{"formula": "zinkosite (zinc sulfate)", "expt.": "a = 8.588, b = 6.74, c = 4.77 Å (298 K, X-ray powder diffraction, on the paper's own axes)", "xc": "GGA-PBEsol", "lattice parameter b [Å]": 6.678, "average nearest-neighbor distance ⟨dNN⟩ [Å]": 1.567, "shortest S–neighbor distance in the first coordination shell [Å]": 1.474, "maximum first-shell S–neighbour separation r_max [Å]": 1.516}
{"formula": "LiCuAg6O4", "sg": "C2", "case": "-2% biaxial strain parallel to (010)", "xc": "GGA-PBE", "remark": "doubtful: the cells may differ in a second way, such as a distortion that only some of them made, so their differences needn't come from the stated change", "lattice parameter b [Å]": 10.12, "crystal density [g/cm³]": 7.329, "average nearest-neighbor distance ⟨dNN⟩ [Å]": 2.079, "shortest O–neighbor distance in the first coordination shell [Å]": 1.985, "maximum first-shell O–neighbour separation r_max [Å]": 2.240, "relative change in the (010) interplanar spacing [%]": 3.725}
{"formula": "SiTiN2F2", "sg": "Cmmm", "xc": "PBE+D3(BJ)", "remark": "doubtful", "lattice parameter b [Å]": 7.557}
{"formula": "SbAsF6", "sg": "Pm", "xc": "PBE+D3(BJ)", "lattice parameter b [Å]": 7.218, "c-axis length [Å]": 4.493, "crystal density [g/cm³]": 3.865, "average nearest-neighbor distance ⟨dNN⟩ [Å]": 1.881, "β (conventional cell) [°]": 111.9, "shortest F–neighbor distance in the first coordination shell [Å]": 1.784}
{"formula": "Os2B3C", "sg": "Pmn21", "xc": "GGA-PBE", "remark": "doubtful", "lattice parameter b [Å]": 8.336}
{"formula": "Fe2IrCo", "sg": "Cmmm", "xc": "GGA-PBEsol", "remark": "doubtful", "lattice parameter b [Å]": 11.97}
{"formula": "CuSbF4", "sg": "Cmmm", "case": "at 8 gigapascals", "xc": "GGA-PBEsol", "lattice parameter b [Å]": 6.686, "c-axis length [Å]": 3.706, "crystal density [g/cm³]": 5.412, "average nearest-neighbor distance ⟨dNN⟩ [Å]": 2.029}
{"formula": "CSi2O6", "sg": "C222", "case": "at 12 gigapascals", "xc": "GGA-PBE", "remark": "doubtful", "lattice parameter b [Å]": 8.046}
{"formula": "LiFeH4", "sg": "Cmmm", "xc": "GGA-PBE", "remark": "doubtful", "lattice parameter b [Å]": 6.439}
{"formula": "TaInF5", "sg": "Immm", "xc": "PBE+D3(BJ)", "remark": "doubtful", "lattice parameter b [Å]": 7.548, "c-axis length [Å]": 9.328}
{"formula": "InPS3", "sg": "Immm", "xc": "GGA-PBE", "remark": "doubtful", "lattice parameter b [Å]": 8.109}
{"formula": "niobium pentoxide", "sg": "Pbam", "case": "-0.5% uniaxial strain parallel to [010]", "xc": "r²SCAN", "remark": "doubtful: two programs disagree under PBEsol", "lattice parameter b [Å]": 12.30}
{"formula": "NbVO5", "sg": "Pmn21", "xc": "GGA-PBE", "remark": "doubtful", "lattice parameter b [Å]": 4.126}
{"formula": "CuBiF4", "sg": "Cmmm", "case": "at 12 gigapascals", "xc": "GGA-PBEsol", "lattice parameter b [Å]": 6.718, "c-axis length [Å]": 3.857, "crystal density [g/cm³]": 7.187, "average nearest-neighbor distance ⟨dNN⟩ [Å]": 2.028, "mean distance between the bismuth site and the 6 closest atoms [Å]": 2.247}
{"formula": "KNaH2S2", "sg": "Pm", "case": "-1.5% biaxial strain in the (001) plane", "xc": "GGA-PBE", "lattice parameter b [Å]": 4.875, "c-axis length [Å]": 6.372, "crystal density [g/cm³]": 1.672, "average nearest-neighbor distance ⟨dNN⟩ [Å]": 1.860, "shortest H–neighbor distance in the first coordination shell [Å]": 1.355, "maximum first-shell H–neighbour separation r_max [Å]": 1.356}
{"formula": "silica", "sg": "Cc", "case": "-4.5% uniaxial strain parallel to [100]", "expt.": "SiO2 (Cc): a = 18.54, b = 4.99, c = 23.83 Å (X-ray diffraction, on the paper's own axes)", "xc": "GGA-PBEsol", "remark": "doubtful", "lattice parameter b [Å]": 8.832}
{"formula": "ordered Sn0.5Si0.5O2", "sg": "Fmmm", "case": "at 6 gigapascals", "xc": "GGA-PBE", "lattice parameter b [Å]": 13.08, "c-axis length [Å]": 14.59, "crystal density [g/cm³]": 2.649, "average nearest-neighbor distance ⟨dNN⟩ [Å]": 1.699, "mean distance between the tin site and the 4 closest atoms [Å]": 1.882}
{"formula": "AgCu3O2", "sg": "Cmce", "case": "+1% uniaxial strain parallel to [100]", "xc": "GGA-PBEsol", "remark": "doubtful", "lattice parameter b [Å]": 6.808, "c-axis length [Å]": 8.441}
{"formula": "ordered GeS0.5Se0.5", "case": "two-dimensional crystal, in-plane uniaxial ε = +0.5%, ⊥ shortest lattice translation", "xc": "GGA-PBEsol", "remark": "doubtful", "lattice parameter b [Å]": 4.090}
{"formula": "TlI-type thallium bromide", "xc": "r²SCAN", "remark": "doubtful", "lattice parameter b [Å]": 12.46}
{"formula": "zinc metavanadate", "sg": "C2", "xc": "GGA-PBEsol", "lattice parameter b [Å]": 3.607, "c-axis length [Å]": 6.736, "crystal density [g/cm³]": 3.652, "average nearest-neighbor distance ⟨dNN⟩ [Å]": 1.733, "β (conventional cell) [°]": 95.25, "shortest Zn–neighbor distance in the first coordination shell [Å]": 1.909}
{"formula": "CuInCl4", "sg": "Cmmm", "case": "at 6 GPa", "xc": "GGA-PBEsol", "lattice parameter b [Å]": 8.302, "c-axis length [Å]": 3.647, "crystal density [g/cm³]": 4.423, "average nearest-neighbor distance ⟨dNN⟩ [Å]": 2.398, "mean distance between the indium site and the 6 closest atoms [Å]": 2.497}
{"formula": "GaB3N2P2", "sg": "Imm2", "xc": "PBE+D3(BJ)", "remark": "doubtful", "lattice parameter b [Å]": 14.91}
{"formula": "AlB5As6", "sg": "Amm2", "xc": "rev-vdW-DF2", "lattice parameter b [Å]": 3.477, "c-axis length [Å]": 18.44, "crystal density [g/cm³]": 3.784, "average nearest-neighbor distance ⟨dNN⟩ [Å]": 1.992}
{"formula": "Ba2Ir2N3F3", "sg": "Fmm2", "xc": "GGA-PBE", "remark": "doubtful", "lattice parameter b [Å]": 13.74}
{"formula": "Pb2Bi2O5", "sg": "P21/c", "xc": "GGA-PBE", "remark": "doubtful", "lattice parameter b [Å]": 7.458}
{"formula": "MgPbZr2S6", "sg": "Pmm2", "case": "+1% biaxial strain parallel to (100)", "xc": "GGA-PBEsol", "lattice parameter b [Å]": 10.06, "c-axis length [Å]": 6.355}
{"formula": "Ag2FBr", "sg": "Amm2", "case": "at 12 gigapascals", "xc": "GGA-PBEsol", "remark": "doubtful", "lattice parameter b [Å]": 3.563}
{"formula": "molybdenum trioxide", "sg": "Cmcm", "case": "-2.4% biaxial strain parallel to (010)", "xc": "rev-vdW-DF2", "remark": "doubtful", "lattice parameter b [Å]": 15.04}
{"formula": "W2O3S3", "sg": "Cmm2", "case": "+1% uniaxial strain along [010]", "xc": "PBE+D3(BJ)", "lattice parameter b [Å]": 9.173, "crystal density [g/cm³]": 4.806, "average nearest-neighbor distance ⟨dNN⟩ [Å]": 1.988, "maximum first-shell W–neighbour separation r_max [Å]": 2.360}
{"formula": "SrCl2", "sg": "Pnnm", "xc": "r²SCAN", "remark": "doubtful: two programs disagree under PBEsol", "lattice parameter b [Å]": 6.683}